DFT results

Ca2CoPt3 [No. 166] | DFT (PBEsol) (remark: not the ground state) | elastic constant C13 76.34 GPa | elastic constant C33 229.3 GPa | elastic constant C44 45.84 GPa | largest spin moment on one atom 1.448 μB | Poisson's ratio (Hill average) 0.292 | longitudinal speed of sound in a polycrystal 4.271 km/s
TaRhNi2 [No. 123] | HSE06 hybrid DFT | elastic constant C13 183.1 GPa | elastic constant C33 367.8 GPa | elastic constant C44 148.9 GPa | Poisson's ratio (Hill average) 0.292 | longitudinal speed of sound in a polycrystal 5.692 km/s | transverse speed of sound in a polycrystal 3.084 km/s
HT-CuCN [No. 160], lattice fixed to that of AgCN | r2SCAN+D3(BJ) | elastic constant C13 -3.98 GPa | elastic constant C33 122.4 GPa | elastic constant C44 14.48 GPa | Poisson's ratio (Hill average) 0.010
CsKCa2P2 [P4mm] | LDA+SOC | elastic constant C13 19.74 GPa | elastic constant C33 45.67 GPa | elastic constant C44 2.79 GPa | Poisson's ratio (Hill average) 0.352
Yb2O2S [No. 164], at 3 GPa | DFT (PBEsol) | elastic constant C13 97.41 GPa | elastic constant C33 246.8 GPa | elastic constant C44 98.29 GPa | Poisson's ratio (Hill average) 0.275 | longitudinal speed of sound in a polycrystal 5.327 km/s | transverse speed of sound in a polycrystal 2.968 km/s
CaCuAs [P-6m2] | r2SCAN meta-GGA | elastic constant C13 24.45 GPa | elastic constant C33 111.4 GPa | elastic constant C44 30.05 GPa | Poisson's ratio (Hill average) 0.244 | longitudinal speed of sound in a polycrystal 5.127 km/s | transverse speed of sound in a polycrystal 2.984 km/s
omega-Ti | DFT-LDA | elastic constant C13 67.46 GPa | elastic constant C33 262.9 GPa | elastic constant C44 53.04 GPa | Poisson's ratio (Hill average) 0.295 | longitudinal speed of sound in a polycrystal 6.418 km/s | transverse speed of sound in a polycrystal 3.461 km/s [experimental value: C13 60.8 GPa (300 K, measured polycrystal stiffness), C33 228.4 GPa (300 K, measured polycrystal stiffness), C44 70.5 GPa (300 K, measured polycrystal stiffness); Ti (P63/mmc): Poisson's ratio 0.31 (polycrystal, 298 K), longitudinal speed of sound 6.1 km/s (isotropic), transverse speed of sound 3.12 km/s]
PtAg3 [No. 139] | HSE06 hybrid DFT | elastic constant C13 111.2 GPa | elastic constant C33 145.4 GPa | elastic constant C44 61.24 GPa | Poisson's ratio (Hill average) 0.358 | longitudinal speed of sound in a polycrystal 3.675 km/s | transverse speed of sound in a polycrystal 1.728 km/s